Simulation summary

As measured, Ga2Zr3 (P4/mbm) has a = 7.349, c = 3.692 Å (U3Si2 type). Within PBEsol, tetragonal Ga$_2$Zr$_3$ in P4/mbm, #127 is found to have a unit cell dimension a of 7.288 Å and a cell length c of 3.648 Å. Within PET-MAD-S 1.6 (machine-learned potential), orthorhombic Cd$_3$F$_2$Br$_3$Cl in Fmm2, #42 is found to have a formation energy of -1.48 eV/atom. A neutral missing Bi atom (VBi) in a sheet of BiSbTe$_3$ (20-atom cell, chemical potentials of the pure elements) was studied in PET-OMat-S (machine-learned potential), where its E$_f$ equals 1.74 eV. orthorhombic Ga$_2$In$_2$SbP$_3$ in Cmm2, #35 was studied in MACE-MPA-0 (machine-learned potential), where its shear modulus (VRH average) equals 28.73 GPa, its E$_{VRH}$ equals 74.73 GPa, its maximum zone-centre vibrational frequency of the computational cell equals 320.7 cm-1, its excess enthalpy over a mechanical mixture of P$\bar{4}$3m In$_4$SbP$_3$ and P$\bar{4}$3m Ga$_4$SbP$_3$ equals 13.48 meV per atom, its Poisson's ratio (Voigt–Reuss–Hill average) equals 0.301 and its Vickers hardness H$_V$ from an empirical formula equals 4.338 GPa. rutile-type CaBr$_2$(001) (8.8 Å slab) was studied in PBEsol+D3 (remark: doubtful: it includes the strain energy of another functional's geometry), where its surface formation energy equals 0.40 J m-2. Within PBE+D3, orthorhombic GaB$_2$As$_3$(100) in Imm2, #44 (3.6 Å slab) is found to have a theoretical bandgap of 1.36 eV. Ti2CuAl in Cmmm was studied in WC, where its near-Fermi-level density of states (DOS, window half-width ≈ 0.4 eV) equals 0.971 states/eV per atom. A neutral Cu vacancy in CuAlNBr in I212121 (under +1.6% of biaxial strain in the (001) plane (on the ordered crystal's own axes), 32-atom cell, from the pure elements) was studied in PET-OMat-S+D3(BJ) (machine-learned potential), where its E$_f$ equals 0.79 eV. Within PBEsol, In2TaSbO8 in Cm is found to have an average electron effective mass of 0.28 mₑ. Within HSE03, a neutral Ba antisite on the Sr site (BaSr) (site 2 of 2) in orthorhombic RuMoSr$_2$Ba$_2$O$_8$ in Amm2, #38 (28-atom supercell) is found to have a theoretical largest energy gap near the Fermi level of 0.592 eV and a theoretical gap between the highest occupied and lowest unoccupied levels of 0.592 eV. monoclinic AlGaSc$_2$O$_6$ in Cm, #8 was studied in MACE-MPA-0 (machine-learned potential), where its formation energy equals -3.05 eV/atom. Within PET-MAD-S 1.6 (machine-learned potential), monoclinic Al$_5$In$_2$AsSb$_3$P$_3$ in Cm, #8 is found to have a volume of 25.7 Å3/atom. Within PBEsol, beta-PtI$_2$(001) (10.0 Å slab) is found to have an ionisation energy of 5.73 eV. Within r²SCAN, orthorhombic SnTiP$_2$N$_6$ in Imm2, #44 is found to have a formation energy of -0.52 eV/atom. When SnPbO3 (Fd-3m) is measured, the band gap is 2.8 eV (powder, UV-vis diffuse reflectance). orthorhombic SnPbO$_3$ in Cmcm, #63 was studied in B3LYP, where its theoretical largest energy gap near the Fermi level equals 3.622 eV and its theoretical gap between the highest occupied and lowest unoccupied levels equals 3.622 eV. Within PW91, monoclinic ZnMg$_5$O$_6$(100) in C2/m, #12 (4.5 Å slab) (remark: doubtful: it includes the strain energy of another functional's geometry) is found to have a surface formation energy of 2.43 J m-2.